Calculated properties

According to r2SCAN, BPt2Sc [P6222] has a D_calc of 12.29 g/cm³, an energy relative to competing phases of 11 meV per atom, an atomization energy per atom of 6.38 eV/atom and a Fermi-level density of states of 0.16 per eV per atom. According to r2SCAN, B2Co9Si4 [I-42m] has a site magnetic moment (max.) of 0.85 Bohr magnetons, a net magnetization of 0.50 T, an absolute value of the spin polarization at EF of 17 % and an energy advantage of parallel spin alignment over the best alternative arrangement of 44 meV per magnetic atom. According to r2SCAN, LiPrS2 [R-3m] (remark: 4f moments left out) has a net magnetic moment μ of 0.00 Bohr magnetons per atom. At the HSE06 level, AgGaS4Zn2 [I-4] shows a theoretical band-gap energy of 2.49 eV. At the HSE06 level, As2BaCaMg [Cmc21] shows a theoretical band-gap energy of 1.22 eV. At the derived from the RPA on the spins' coupling (on r²SCAN+U's orbitals) level, AsNiO3 [P1] shows an absolute RPA energy difference between the ferromagnetic state and the lowest-energy competing magnetic order of 6 meV per magnetic atom. According to r2SCAN, I8Li6Mg [Fm-3m] has a bulk modulus K of 19 GPa. At the r2SCAN level, Co7W(20-21) surface [P-6m2] shows a surface energy of 2.63 J m⁻². At the r²SCAN+U level, O6Ti2V [P42/mnm] shows a heat of formation of -3.00 eV/atom. According to r2SCAN, As7BiGa8 [F-43m] has a shear modulus of elasticity of 43.3 GPa and a Young's modulus E of 107 GPa. At the r²SCAN+rVV10 level, Sc2Se2Te [Immm] shows a heat of formation of -1.76 eV/atom. According to diffusion Monte Carlo on cohesion (with LDA's fixed nodes, against r²SCAN), BaMg3O12Si4 [C2] has a ΔE_coh (DMC − DFT) of 0.00 eV/atom. According to HSE06, GaGeO3 [P-31m] has a theoretical band-gap energy of 3.93 eV. At the r2SCAN level, rock-salt TiN [Fm-3m] shows a heat of formation of -1.94 eV/atom. Experimentally, TiN (Fm-3m) has a formation enthalpy of -336.6 kJ/mol (face-centred cubic, 298 K). According to r²SCAN, at 300 K with vibrations, HfGeO4 [I41/a] has a phonon-corrected volume V at 300 K from the r2SCAN meta-GGA of 10.42 Å³/atom. Experiment gives it a volume of 10.34 Å³/atom (diffraction). At the DD-r²SCANH with spin-orbit coupling level, SrTi(BO3)2 [R-3] shows a DD-r2SCANH minimum direct gap minus fundamental gap of 0.12 eV.